K2TaNbO6 in Fm-3m by LDA → volume 12.4 Å³/atom
La2IrPd in Fm-3m by r2SCAN → volume 23.7 Å³/atom
Ag₂GeTe₃ in Cmc2₁ by PBEsol → volume 30.3 Å³/atom
CeIr2Ge2 in P4/nmm by SevenNet-l3i5 (machine-learned potential) → volume 18.5 Å³/atom; vs experiment: volume 18.14 Å³/atom (diffraction)
HfU₃N₄ in Pm3̄m by r2SCAN (remark: doubtful) → volume 13.7 Å³/atom
Hf₅Fe₄Al in P4/mmm by r2SCAN (remark: doubtful) → volume 16.2 Å³/atom
Mg3CrN4 in C2/m by PET-OMat-S+D3(BJ) (machine-learned potential) → volume 11.5 Å³/atom
In3Al2N2P3 in Imm2 by HSE06 → volume 18.9 Å³/atom
RuAl₂ in I4/mmm by revTPSS → volume 13.7 Å³/atom
MnNi3Ga in C2/c by PBEsol → volume 11.2 Å³/atom
Y₅Ir₄In in P4/mmm by PBEsol → volume 20.7 Å³/atom
quaternary Heusler CrFeCoGe by PBEsol → volume 11.2 Å³/atom
Cd₂Zn₃HgS₅Te in P1 by Stillinger-Weber (force field) → volume 23.6 Å³/atom
Mn₂FePtNi₄ in Cmmm by MACE-MPA-0 (machine-learned potential) (remark: doubtful: it relaxed to a cell whose proportions differ from the given one's by over 8%) → volume 12.3 Å³/atom
LuCuAs₂ in P4/nmm by r2SCAN → volume 17.9 Å³/atom
CsRbNiCl₅ in Imm2 by PET-OMat-S (machine-learned potential) → volume 32.9 Å³/atom